First-principles data

| Compound | Symmetry | Case | Theory | Remark | Result | lab value |
|---|---|---|---|---|---|---|
| La2PtSi3 | C2 | - | MACE-MPA-0 (machine-learned potential) | - | ω<sub>max</sub>(Γ) of the simulation cell 371.7 cm^-1 | - |
| LaPtSb | I4<sub>1</sub>md | - | r²SCAN | - | ρλ along the c-axis 64.41 10⁻¹⁶ Ω m² | - |
| AlNbO<sub>4</sub> | F-43m | - | optB88-vdW | - | ΔE<sub>f</sub> -2.99 eV per atom | - |
| SrAl<sub>2</sub>Te<sub>4</sub> | P4/nbm | under biaxial strain of -2% in the (110) plane | PBEsol | - | strain energy E<sub>s</sub> 5.579 meV atom⁻¹; avg. in-plane stress (+ = tension) -1.449 GPa | - |
| δ-WN | P-6m2 | +2% biaxial strain in the (10-10) plane | vdW-DF3-opt2 | - | density of states within about 0.2 eV of the Fermi energy 0.545 states/eV per atom; ⟨v<sub>F</sub>⟩ 6.792 10⁵ m/s; strain energy E<sub>s</sub> 18.67 meV atom⁻¹; avg. in-plane stress (+ = tension) 14.73 GPa | - |
| Sc<sub>2</sub>PbSnO<sub>6</sub> | R3 | - | HISS+SOC | - | theoretical lowest direct bandgap 3.961 eV | - |
| VRuAgZn | F-43m | on the lattice of VRuRhZn | PBEsol+DMFT | - | largest screened d-shell local moment in the paramagnetic phase 0.827 μB; maximum instantaneous local moment of a d shell 2.046 μB; quasiparticle mass enhancement factor m*/m<sub>b</sub> 1.570 | - |
| Cu2CdHfSe2Te2 | Fmm2 | - | HSE06 | - | volume 27.6 Å³ per atom | - |
| KInO<sub>2</sub> | R3m | - | RPA@r2SCAN | - | ΔE<sub>f</sub> -1.82 eV per atom | - |
| wurtzite GaN | P6<sub>3</sub>mc | under biaxial strain of +2% in the (10-10) plane | PBEsol | - | theoretical lowest direct bandgap 1.554 eV | unstrained GaN (wurtzite, P63mc): band gap = 3.4 eV (optical) |
| CuAuC<sub>8</sub>N<sub>6</sub> | Cm | - | mBEEF | doubtful: it includes the strain energy of another functional's geometry | mixing energy relative to CuC<sub>4</sub>N<sub>3</sub> and AuC<sub>4</sub>N<sub>3</sub> in the Ima2 structure 34.49 meV atom⁻¹ | - |
| Ca<sub>3</sub>SiO<sub>5</sub> | P-43m | in the Ca<sub>3</sub>GeO<sub>5</sub> lattice | r²SCAN | - | lowest optical-branch frequency at the BZ center (negative for an imaginary mode) 156.0 cm^-1; mean electronic dielectric constant ε<sub>∞</sub> 3.086; static refractive index n(0) averaged over directions 1.757; double refraction (n<sub>e</sub> − n<sub>o</sub>) 0.000 | unstrained Ca3SiO5 (alite): refractive index = 1.718 (at 589 nm); unstrained Ca3SiO5 (hatrurite, R3m): size of the birefringence = 0.006 (at 589 nm, approximate value, natural mineral) |
| Au<sub>2</sub>In<sub>2</sub>BiSb | P-4m2 | - | PBEsol | - | lowest optical-branch frequency at the BZ center (negative for an imaginary mode) 42.43 cm^-1 | - |
| TiS<sub>2</sub> | R-3m | - | r2SCAN+D3(BJ) | - | volume 19.7 Å³ per atom | TiS2 (C2/m): volume = 39.12 Å³/atom (diffraction) |
| ZnAl<sub>2</sub>SiN<sub>4</sub> | Pm | - | HSE06 | - | volume 10.4 Å³ per atom | - |
| ZrCoPtZn | F-43m | in the ZrCoNiZn lattice | PBEsol+SOC | - | density of states within about 0.2 eV of the Fermi energy 0.546 states/eV per atom; largest local spin magnetic moment μ<sub>spin</sub> 0.731 μB; maximum absolute m<sub>orb</sub> over all atomic sites 0.017 μB | - |